First-principles data

According to DFT (PBE), Co3 Fe1 (space group Pm-3m, cubic) has a cell volume per atom of 11.1 Å³/atom.
According to DFT-LDA, ordered W0.75Mo0.25S1.5Se0.5 (space group Imm2, orthorhombic) has a hole eff. mass (directional harmonic avg.) of 0.715 m0.
According to DFT (PBEsol), Cs2 O3 Pb1 (space group Cmcm, orthorhombic) (biaxially strained by +1% in the (001) plane) has an E_strain of 0.932 meV/atom and an average in-plane stress (tensile positive) of 0.833 GPa.
At the r2SCAN+D4 level, zinc-blende AlAs (space group F-43m) (-3% uniaxial strain along [111]) shows an E_strain of 9.127 meV/atom and a tension-positive uniaxial stress of -4.266 GPa.
According to PET-OMat-S (machine-learned potential), Ta2Si6CGe7 (space group P3m1) has a cell volume per atom of 20.6 Å³/atom.
According to DFT (r2SCAN), Co1 Ge1 V1 (space group P63/mmc, hexagonal) has a density of states N(E) averaged over approximately EF ± 0.2 eV of 0.992 states/eV per atom.
According to DFT (PBE), Mo1 O6 Re1 (space group P4/mmm, tetragonal) (biaxially strained by +0.8% in the (001) plane) has a computed band gap of 0.00 eV.
At the hybrid DFT (HSE06) level, ordered Mg0.5Hg0.25Zn0.25O (space group Amm2, orthorhombic) shows a computed Eg^dir of 1.963 eV.
At the DFT (PBEsol) level, C1 F1 K1 O3 Sr1 (space group P-6m2, hexagonal) (biaxially strained by -2% in the (0001) plane) (remark: doubtful) shows a hole eff. mass (directional harmonic avg.) of 1.553 m0.
According to DFT (r2SCAN), L12 MnPt3 (space group Pm-3m, cubic) (at 3 GPa) (remark: without LO-TO splitting) has a highest optical phonon frequency at Γ of 218 cm⁻¹.
At the DFT (PBE) level, orthorhombic tridymite (SiO2) (space group C2221) (-1.2% biaxial strain in the (001) plane) shows an E_strain of 1.163 meV/atom and an average in-plane stress (tensile positive) of -0.808 GPa.
According to DFT (PBEsol), Ag2 Ba2 C1 S1 (space group P-6m2, hexagonal) has a cell volume per atom of 23.1 Å³/atom.
According to DFT-LDA, Ni2 Ti1 Zn1 (space group Fm-3m, cubic) has a c44 of 106.3 GPa and a ν (Hill average) of 0.367.
At the rSCAN level, 4H-ZnS (space group P63mc) shows a cell volume per atom of 19.5 Å³/atom. As measured, ZnS (P63mc) has a volume of 19.81 Å³/atom (4-layer polytype, diffraction).
At the DFT-LDA level, Ge1 S1 (space group P63/mmc, hexagonal) (remark: doubtful: it includes the strain energy of another functional's geometry) shows an E − E_rocksalt of 105.4 meV/atom.
According to PET-MAD-S 1.6 (machine-learned potential), F1 N1 Ni2 (space group P-4m2, tetragonal) has a c44 of 35.99 GPa.
According to DFT (PBE), VAlO3 (space group R32) has a total magnetic moment per atom of 0.40 μB per atom.
At the DFT (PBE) level, B20 MnSi shows a total magnetic moment per atom of 0.47 μB per atom. Measurements on it find a saturation moment per atom of 0.2 μB (B20, spontaneous moment per Mn; helimagnetic in zero field).
According to DFT (PBE), Ag1 Au2 Sb2 (space group I4/mmm, tetragonal) has an E_f of 0.16 eV atom⁻¹.
At the DFT-LDA level, Ge5 Se2 Sn1 Te4 (space group Cm, monoclinic) (under uniaxial strain of -2% in the [001] direction) (remark: doubtful: the gap is so narrow that the bands may be inverted) shows a hole eff. mass (directional harmonic avg.) of 0.059 m0.
At the DFT (PBE) level, TiMo (space group R-3m) shows a cell volume per atom of 16.4 Å³/atom.
At the WC level, C1 Cr1 Nb1 (space group P4/nmm, tetragonal) shows a density of states N(E) averaged over approximately EF ± 0.2 eV of 0.565 states/eV per atom.
At the DFT (PBEsol) level, Se1 Zn1 (space group R3m, rhombohedral) (biaxially strained by +1.5% in the (0001) plane) shows a cell volume per atom of 22.9 Å³/atom. In experiments on unstrained Se1 Zn1 (F-43m), the volume is 22.55 Å³/atom (diffraction).
At the DFT (PBE) level, Co3 Mn3 Pt2 (space group P-4m2, tetragonal) (under uniaxial strain of +0.5% in the [001] direction) shows a mean lateral strain ε_lat of -0.166 %.
At the PET-OMat-S (machine-learned potential) level, Al1 Co1 Cu1 In1 (space group P4mm, tetragonal) shows a c44 of 58.83 GPa, a ν (Hill average) of 0.314, a longitudinal acoustic velocity (polycrystalline average) of 4.808 km/s, a shear sound speed (polycrystalline) of 2.504 km/s and a θD from elastic constants of 343.3 K.
According to DFT (r2SCAN), Cd1 Pb3 S4 (space group Pmmm, orthorhombic) (biaxially strained by +2% in the (001) plane) has an E_strain of 6.381 meV/atom and an average in-plane stress (tensile positive) of 2.071 GPa.
According to GFN1-xTB (tight binding), AlB3N4 (space group Imm2) (at 3 GPa) (remark: doubtful: it relaxed to a cell whose proportions differ from the given one's by over 8%) has a conduction-band effective mass of 1.33 m0.
According to PET-OMat-S (machine-learned potential), Cs2ZrPCl (space group P-6m2) has a lowest zone-center optical phonon frequency (negative if imaginary) of 27.92 cm⁻¹.
At the DFT (PBEsol) level, C15 ZrZn2 shows a cell volume per atom of 16.2 Å³/atom. In the lab, it shows a volume of 16.86 Å³/atom (diffraction).
According to LAK, HfTi6C7 (space group R-3m) has a density of states N(E) averaged over approximately EF ± 0.4 eV of 0.129 states/eV per atom.
According to rigid-ion Morse (force field), Mg1 O3 Zn2 (space group P3m1, trigonal) (under biaxial strain of -3% in the (0001) plane, other dimensions fixed) has a lowest zone-center optical phonon frequency (negative if imaginary) of 48.44 cm⁻¹.
At the DFT (r2SCAN) level, ordered Hf2ZrSi0.5Ge0.5O8 (space group P-4m2, tetragonal) shows a conduction-band effective mass of 0.56 m0.